DFT-PBEsol run on In3Ga2BSb6 (P3m1, No. 156) finished: cell volume per atom = 30 Å^3/atom
DFT-r2SCAN run on CaPb2Te3 (Immm, No. 71), uniaxially strained by -0.5% along [010] finished: cell volume per atom = 34 Å^3/atom
DFT-PBEsol run on IrAl (P2_13, No. 198) finished: cell volume per atom = 14 Å^3/atom
HSE06+D3 run on C6H3Cl3 (C2/c, No. 15), external pressure of 3 GPa finished: cell volume per atom = 12 Å^3/atom
DFT-r2SCAN run on ScVTa2O8 (P2) finished: cell volume per atom = 11 Å^3/atom
DFT-r2SCAN run on InAl2NAs2 (P3m1) finished: cell volume per atom = 20 Å^3/atom
DFT-r2SCAN run on Co2NiSi2 (R3m, No. 160) finished: cell volume per atom = 11 Å^3/atom
HSE06+D3 run on α-nitrogen (N), external pressure of 8 GPa finished: cell volume per atom = 13 Å^3/atom
DFT-r2SCAN run on La2CoNiCu2Si4 (P4mm, No. 99), (110) plane strained biaxially by +1.5% finished: cell volume per atom = 17 Å^3/atom
PET-OMat-S (machine-learned potential) run on YAgAl (Pnma, No. 62) finished: cell volume per atom = 22 Å^3/atom
HISS run on B2 PdAl, uniaxially strained by +1% along [111] finished: cell volume per atom = 14 Å^3/atom
WC run on Co3Pd (P-6m2, No. 187) finished: cell volume per atom = 12 Å^3/atom
DFT-r2SCAN run on Pd4In3Sn3 (P2/c, No. 13) finished: cell volume per atom = 21 Å^3/atom
DFT-PBEsol run on Mg3PbSe2Te2 (Fmm2) finished: cell volume per atom = 32 Å^3/atom
HSE06+D3(BJ) run on Ge3Cl8 (F-43c, No. 219), external pressure of 4 GPa finished: cell volume per atom = 24 Å^3/atom
DFT (LDA) run on Bi3Se4 (R-3m, No. 166), (0001) plane strained biaxially by -3% finished: cell volume per atom = 27 Å^3/atom; vs lab value: unstrained Bi3Se4 (R-3m): volume 29.67 Å³/atom (diffraction)